Simulation summary

Calculations on LiGeBO4 [I-4, no. 82] with r²SCAN yield a bulk modulus K of 98 GPa.
Experiment gives LiNbO3 (R3c) a thermal conductivity of 4.4 W/(m K) (single crystal, along c, 300 K). Calculations on ferroelectric lithium niobate (temperature: 300) with HSE yield a c-axis κl at T = 300 K obtained by solving the BTE at the HSE06 level of 4.95 W/m·K.
With r2SCAN, Reuss's bound at 300 K, we obtain for Mn6Ga2C [Fm-3m, no. 225] a bulk modulus (Reuss bound) at 300 K calculated with r²SCAN of 95.2 GPa.
Calculations on MnFe3Al4 [I4/mmm] with r2SCAN, with independent particles yield an imaginary refractive index k of the film at 193 nm of 2.18 and an optical constant n of the film at a wavelength of 193 nm of 2.08.
With r²SCAN, we obtain for Sc2AsTe [R-3m, no. 166] a bulk modulus K of 78 GPa.
When Bi2O3 (P21/c) is measured, the formation enthalpy is -573.9 kJ/mol. With HSE, we obtain for bismuth(III) oxide [Pccn, no. 56] an E_form of -1.1 eV atom⁻¹.
Calculations on Mn5GeSi2 [Amm2, no. 38] with r²SCAN yield a shear modulus G of 81 GPa and a Young's modulus of elasticity of 204 GPa.
Calculations on strontium samarium oxide [Fd-3m, no. 227] with r²SCAN yield a max. principal κL (600 K, BTE, r2SCAN) of 5.58 W/m·K.
With GGA-PBEsol, we obtain for the (001) surface of Ba2Sr3Pd [Cmcm] an E_surf of 0.4 J/m².
In the lab, BiInS3 (Pnma) shows a band gap of 1.3 eV (film, 500 nm, optical absorption). With HSE, we obtain for BiInS3 [P21/m] a calculated Eg (direct) of 2.17 eV.
Calculations on zinc-blende germanium carbide with r²SCAN yield a max. principal κL (300 K, BTE, r2SCAN) of 286.39 W/m·K.
Calculations on the Sr2Ti2As2OF2(103) surface [I4/mmm, no. 139] with r²SCAN yield an E_surf of 0.9 J/m².
With r²SCAN, we obtain for Sn2Te5 [R-3m, no. 166] a magnetization M of 0.0 μ_B/atom.
Calculations on TiOF2 [P4/mmm] with r²SCAN yield an E_form of -3.5 eV atom⁻¹.
Calculations on Be2Si2As3P [C2] with full matrix elements in PBEsol, on HSE06's bands yield an electron mobility calculated with full electron–phonon matrix elements of 590 cm2/V·s.
With a learned potential, harmonic, on a structure that the potential relaxed and DFT didn't, we obtain for Zr2Be2In [P4/mbm, no. 127] a lowest Γ-point optical phonon frequency from a machine-learned potential (negative if imaginary) of 122 1/cm, a highest Γ-point phonon frequency without LO-TO splitting (machine-learning potential) of 550 1/cm, a minimum phonon frequency over cell-doubling q-points with a machine-learned interatomic potential (negative values denote imaginary frequencies) of 85 1/cm, a MLIP minimum phonon frequency ω_min (negative if imaginary, otherwise 0) of 0 1/cm, a MLIP maximum phonon frequency of 550 1/cm and an average phonon frequency from a machine-learning interatomic potential of 271 1/cm.
Calculations on Rh5InAl4 [P4/mmm] with r²SCAN yield a mean atomic volume of 14 Å³/atom.
Calculations on Sn2O3 [R-3] (wavelength: 589) with HSE06 with independent particles, at 589 nm yield a HSE06 refractive index at 589 nm (for photon energies below the direct gap) of 1.97 and a Δn at 589 nm (HSE06 bands, for hν < direct Eg) of 0.045.
With r²SCAN, we obtain for Nb3Ni2Si [Fd-3m, no. 227] a bulk modulus K of 199 GPa.
With GGA-PBEsol, we obtain for the (110) surface of Ti3TlN [Pm-3m] a workfunction of 3.8 eV.
Calculations on Cd2Ge2AsP3 [C2, no. 5] with HSE yield a calculated Eg (direct) of 1.43 eV.
Calculations on the (111) surface of MoCr3 [Cmcm] (no spin) with DFT-LDA yield a workfunction of 4.7 eV.
With GGA-PBEsol, we obtain for ScAu2Al [Fm-3m, no. 225] an E_form of -0.7 eV atom⁻¹.
Calculations on Sn3WO6 [C2/c] with r2SCAN+rVV10 yield a shear modulus G of 19 GPa and a Young's modulus of elasticity of 49 GPa.